DFT results

BiVTi2 (space group P4/mmm, tetragonal) was studied in AM05, where its calculated E_gap equals 0.00 eV.
MnNi5 (space group Cmmm) (+2.25% shear strain between [100] and [010]) was studied in HISS, where its calculated E_gap equals 0.00 eV.
Cd3MgS2Se2 (space group R3m, rhombohedral) (biaxially strained by +2% in the (0001) plane) was studied in r2SCAN+SOC, where its calculated E_gap equals 0.59 eV.
PtBa2O4 (space group Cmmm, orthorhombic) was studied in PBE0-1/3, where its calculated E_gap equals 3.55 eV.
In7P2As2Sb3 (space group I-4m2, tetragonal) was studied in SCAN+rVV10, where its calculated E_gap equals 0.00 eV.
Within HLE16, Rb6H4IBr (space group C2/m, monoclinic) is found to have a calculated E_gap of 4.80 eV.
Within GGA-PBEsol, Hg2Mg2SSe3 (space group P3m1, trigonal) is found to have a calculated E_gap of 0.15 eV.
ScLuTe2BrCl (space group Pmm2, orthorhombic) (biaxially strained by +3% in the (001) plane) was studied in HISS, where its calculated E_gap equals 1.92 eV.
HfZrSn2O8 (space group Immm) was studied in HSE, where its calculated E_gap equals 4.00 eV.
Within PBEsol0, stannite-type ZnCu2GeSe4 (uniaxial strain ε = -2.4% along [100]) is found to have a calculated E_gap of 1.54 eV. Experimentally, unstrained ZnCu2GeSe4 (I-4) has a band gap of 1.38 eV (powder, diffuse reflectance).
Within HISS, Zn2Fe2OSe3 (space group C222, orthorhombic) (remark: doubtful) is found to have a calculated E_gap of 2.61 eV.
InPd5P (space group P4/mmm, tetragonal) (constrained to the Ni5InP lattice) was studied in vdW-DF2, where its calculated E_gap equals 0.00 eV.